Computed values

With GGA-PBE, we obtain for monoclinic Ca4LaO10B3 in Cm an orientation-averaged shear modulus G of 38.2 GPa, a polycrystalline elastic modulus E of 101 GPa, an effective isotropic Poisson ratio of 0.318, an elastic modulus C11 of 147 GPa, an elastic modulus C12 of 60.0 GPa and an elastic modulus C13 of 72.7 GPa.

Experiment gives V3Si (Pm-3n) a Young's modulus of 213 GPa (ultrasonic), a Poisson's ratio of 0.298, a C11 of 233.6 GPa (single crystal, 77 K, ultrasonic) and a C12 of 151 GPa (A15, single crystal, 77 K). Calculations on A15 V3Si with AM05 yield an orientation-averaged shear modulus G of 53.0 GPa, a polycrystalline elastic modulus E of 147 GPa, an effective isotropic Poisson ratio of 0.385, an elastic modulus C11 of 252 GPa, an elastic modulus C12 of 193 GPa and an elastic modulus C13 of 193 GPa.

Measurements on MoSi2 (I4/mmm) find a shear modulus of 166.5 GPa (tetragonal, about 96% dense, 6.041 g/cc), a Young's modulus of 440 GPa (at room temperature), a Poisson's ratio of 0.165 (tetragonal), a C11 of 410 GPa (C11b, single crystal, 0 K values), a C12 of 104.2 GPa and a C13 of 87.5 GPa (C11b, single crystal, 0 K values). With r²SCAN+rVV10, we obtain for alpha-MoSi2 in I4/mmm an orientation-averaged shear modulus G of 199 GPa, a polycrystalline elastic modulus E of 460 GPa, an effective isotropic Poisson ratio of 0.156, an elastic modulus C11 of 426 GPa, an elastic modulus C12 of 118 GPa and an elastic modulus C13 of 95.3 GPa.

Experiment gives Co2SiO4 (Pnma) a shear modulus of 62 GPa (ultrasonic resonance) and a Poisson's ratio of 0.316 (olivine, single crystal, 298 K, Hill average of single-crystal constants, resonance). Calculations on olivine Co2SiO4 with r²SCAN0 yield an orientation-averaged shear modulus G of 66.1 GPa, a polycrystalline elastic modulus E of 174 GPa, an effective isotropic Poisson ratio of 0.317, an elastic modulus C11 of 215 GPa, an elastic modulus C12 of 107 GPa and an elastic modulus C13 of 109 GPa.

In experiments on B4C (R-3m), the shear modulus is 190 GPa (300 K), the Young's modulus is 450 GPa and the Poisson's ratio is 0.17 (ceramic, hot pressed). With BEEF-vdW, we obtain for rhombohedral B4C in R-3m an orientation-averaged shear modulus G of 180 GPa, a polycrystalline elastic modulus E of 426 GPa, an effective isotropic Poisson ratio of 0.185, an elastic modulus C11 of 500 GPa, an elastic modulus C12 of 108 GPa and an elastic modulus C13 of 71.1 GPa.

In experiments on NaF (Fm-3m), the shear modulus is 31.2 GPa (isotropic average of measured elastic constants), the Young's modulus is 76.99 GPa (NaCl structure, polycrystal, 298 K, Voigt-Reuss-Hill average of single-crystal constants, from single-crystal elastic constants), the Poisson's ratio is 0.234 (298.15 K), the C11 is 97.1 GPa (300 K) and the C12 is 24.2 GPa (single crystal). With revPBE, we obtain for rock salt NaF an orientation-averaged shear modulus G of 25.8 GPa, a polycrystalline elastic modulus E of 63.0 GPa, an effective isotropic Poisson ratio of 0.221, an elastic modulus C11 of 72.4 GPa, an elastic modulus C12 of 20.4 GPa and an elastic modulus C13 of 20.4 GPa.

Measurements on MgCaSiO4 (Pnma) find a shear modulus of 55.2 GPa (monticellite (olivine), single crystal, 298 K, isotropic average). Calculations on monticellite (MgCaSiO4) with optB88-vdW yield an orientation-averaged shear modulus G of 56.8 GPa, a polycrystalline elastic modulus E of 145 GPa, an effective isotropic Poisson ratio of 0.274, an elastic modulus C11 of 150 GPa, an elastic modulus C12 of 77.1 GPa and an elastic modulus C13 of 59.8 GPa.

Experimentally, K (Im-3m) has a shear modulus of 0.9 GPa (Voigt-Reuss-Hill average of measured elastic constants), a Young's modulus of 3.53 GPa (bcc, 90 K), a Poisson's ratio of 0.35 (bcc, polycrystal, derived from measured elastic moduli), a C11 of 3.7 GPa (cubic, single crystal, 295 K) and a C12 of 3.3 GPa (single crystal). Calculations on cubic K in Im-3m with HSE06 hybrid DFT yield an orientation-averaged shear modulus G of 1.29 GPa, a polycrystalline elastic modulus E of 3.44 GPa, an effective isotropic Poisson ratio of 0.337, an elastic modulus C11 of 4.0 GPa, an elastic modulus C12 of 3.3 GPa and an elastic modulus C13 of 3.3 GPa.